Simulation summary

HSE06 hybrid DFT predicts that L12 Ni3Fe has a density of states within about 0.4 eV of the Fermi energy of 0.257 states/eV per atom, a spin polarization near the Fermi level of -16.20 % and a highest spin magnetic moment among all atomic sites of 3.529 μ_B. Measurements on it find an ordered moment of 2.97 μB (for Fe, neutron diffraction). OFR2 predicts that I substituting for Se (site 2 of 4) in Ta3RuSe8 (Cm) (1 in 16) (remark: doubtful: a reported test of magnetic order or of stability may not show what is said of it) has a density of states within about 0.4 eV of the Fermi energy of 0.322 states/eV per atom. optB88-vdW gives BaZnBiSb (C2/m, monoclinic) a density of states within about 0.4 eV of the Fermi energy of 0.236 states/eV per atom. r2SCAN meta-GGA gives a neutral C vacancy (next to 6 Mo) in TaWMo2C4 (P3m1) (32-atom cell) a density of states within about 0.4 eV of the Fermi energy of 0.344 states/eV per atom. DFT-LDA predicts that PtSeTe (P3m1, trigonal) has a density of states within about 0.4 eV of the Fermi energy of 0.367 states/eV per atom. r2SCAN meta-GGA gives a neutral Cu vacancy in MgYNiCu (F-43m, cubic) (calculated in a cell of 32 atoms) a density of states within about 0.4 eV of the Fermi energy of 0.656 states/eV per atom. N12 predicts that a neutral Ca vacancy in CaY2Pd (P4/mmm, tetragonal) (calculated in a cell of 32 atoms) has a density of states within about 0.4 eV of the Fermi energy of 1.129 states/eV per atom. r2SCAN meta-GGA gives Y6BS5 (C2/m, monoclinic) a density of states within about 0.4 eV of the Fermi energy of 0.327 states/eV per atom. mBEEF gives SrPt3Al2 (P6/mmm, hexagonal) a density of states within about 0.4 eV of the Fermi energy of 0.287 states/eV per atom. HSEsol gives neutral antisite Cu on the Al sublattice (12-fold site) in IrCu2Al4 (Cmmm, orthorhombic) (calculated in a cell of 28 atoms) a density of states within about 0.4 eV of the Fermi energy of 0.202 states/eV per atom. r2SCAN-L predicts that a neutral Y vacancy (site 2 of 2) in YNiB4 (I4/mmm, tetragonal) (calculated in a cell of 24 atoms) has a density of states within about 0.4 eV of the Fermi energy of 0.253 states/eV per atom. HSE06 hybrid DFT gives a Hf-for-Zr substitution (site 2 of 3) in Zr3TiSb2As2 (P3m1, trigonal) (1/12 substitution) a density of states within about 0.4 eV of the Fermi energy of 0.267 states/eV per atom. AM05 gives a Ga-for-Si substitution in palladium silicide (Fm-3m, cubic) (1/8 substitution) a density of states within about 0.4 eV of the Fermi energy of 0.447 states/eV per atom. r2SCAN meta-GGA predicts that an Ir-for-Ni substitution in L12 trinickel silicide (1/24 substitution) has a density of states within about 0.4 eV of the Fermi energy of 0.637 states/eV per atom. HSEsol predicts that a neutral Se vacancy (next to 1 Ta and 2 W) in a sheet of TaWS2Se2 (calculated in a cell of 36 atoms) has a density of states within about 0.4 eV of the Fermi energy of 0.283 states/eV per atom. HSEsol predicts that Zr5C3N2 (C2/m) has a density of states within about 0.4 eV of the Fermi energy of 0.192 states/eV per atom. r2SCAN meta-GGA predicts that a Ga-for-Ge substitution in MgLu2Ge2 (P4/mbm, tetragonal) (1/12 substitution) has a density of states within about 0.4 eV of the Fermi energy of 0.292 states/eV per atom. DFT (PBEsol) gives Sb substituting for P in Sr4PSe2 (P21/m) (1 in 4) a density of states within about 0.4 eV of the Fermi energy of 0.475 states/eV per atom. DFT-LDA gives Ca substituting for Y in Mg2YAu (F-43m) (1 in 8) a density of states within about 0.4 eV of the Fermi energy of 0.544 states/eV per atom. HSEsol gives SbAs2Se6 (C2/c) a density of states within about 0.4 eV of the Fermi energy of 0.227 states/eV per atom. r2SCAN meta-GGA gives UAs (Pm-3m) a density of states within about 0.4 eV of the Fermi energy of 1.073 states/eV per atom, a spin polarization near the Fermi level of 88.91 % and a highest spin magnetic moment among all atomic sites of 2.768 μ_B. In experiments on UAs (phase not stated), the ordered moment is 1.93 μB (for U, 78 K, neutron diffraction). HSEsol predicts that B2 VRu (remark: doubtful: a missing or small moment may come from starting with too little spin, or none) has a density of states within about 0.4 eV of the Fermi energy of 1.135 states/eV per atom. r2SCAN meta-GGA gives a neutral O vacancy (site 2 of 3) in SrIrZnO5 (C2/c, monoclinic) (calculated in a cell of 32 atoms) (remark: doubtful: the cells may be in different spin or electronic states, so their differences needn't come from the stated change) a density of states within about 0.4 eV of the Fermi energy of 0.235 states/eV per atom, a spin polarization near the Fermi level of -65.08 %, a total magnetic moment per cell of 6 μ_B and a highest spin magnetic moment among all atomic sites of 1.169 μ_B. DFT (PBEsol) predicts that a Mn-for-Fe substitution in FePtPdNi5 (P4/mmm, tetragonal) (1/4 substitution) has a density of states within about 0.4 eV of the Fermi energy of 1.221 states/eV per atom, a spin polarization near the Fermi level of -37.17 %, a total magnetic moment per cell of 25.99 μ_B and a highest spin magnetic moment among all atomic sites of 3.151 μ_B. r2SCAN meta-GGA gives Pt2Ni3GeSi3 (Amm2) a density of states within about 0.4 eV of the Fermi energy of 0.363 states/eV per atom. MGGAC gives a neutral C interstitial in YbRhIn5 (P4/mmm) (28-atom cell) (remark: doubtful) a density of states within about 0.4 eV of the Fermi energy of 0.328 states/eV per atom. HISS gives In6GaSn2 (C2/m, monoclinic) a density of states within about 0.4 eV of the Fermi energy of 0.390 states/eV per atom. r2SCAN+SOC predicts that a neutral C vacancy in CaLa2CBi (P4/mmm, tetragonal) (calculated in a cell of 30 atoms) has a density of states within about 0.4 eV of the Fermi energy of 0.650 states/eV per atom. r2SCAN+SOC gives Sc4GaTe2Se (P2/m, monoclinic) a density of states within about 0.4 eV of the Fermi energy of 0.385 states/eV per atom. r2SCAN meta-GGA predicts that Hf4AuC2S (P-6m2, hexagonal) has a density of states within about 0.4 eV of the Fermi energy of 0.415 states/eV per atom. MGGAC predicts that Ag6Cu (R-3, rhombohedral) has a density of states within about 0.4 eV of the Fermi energy of 0.263 states/eV per atom. HSE06 hybrid DFT predicts that Nb14WFe (P4/mmm) has a density of states within about 0.4 eV of the Fermi energy of 0.938 states/eV per atom.